{"formula": "fcc gold", "case": "under biaxial strain of +3% in the (110) plane", "xc": "EAM (force field)", "V/N [Å^3/atom]": 17.4, "lab value": "unstrained Au (Fm-3m): volume = 16.96 Å³/atom (diffraction)"}
{"formula": "wurtzite aluminium nitride", "sg": "P6_3mc, hexagonal", "case": "under biaxial strain of +2% in the (0001) plane", "xc": "PET-OMAD-S (machine-learned potential)", "V/N [Å^3/atom]": 10.8, "lab value": "unstrained AlN (P63mc): volume = 10.43 Å³/atom (diffraction)"}
{"formula": "trigonal Ga1 In2 N3", "sg": "P-3m1, trigonal", "xc": "PET-OMAD-S (machine-learned potential)", "V/N [Å^3/atom]": 11.5}
{"formula": "hexagonal Hf1 N4 Nb3", "sg": "P-6m2, hexagonal", "xc": "LDA", "V/N [Å^3/atom]": 10.6}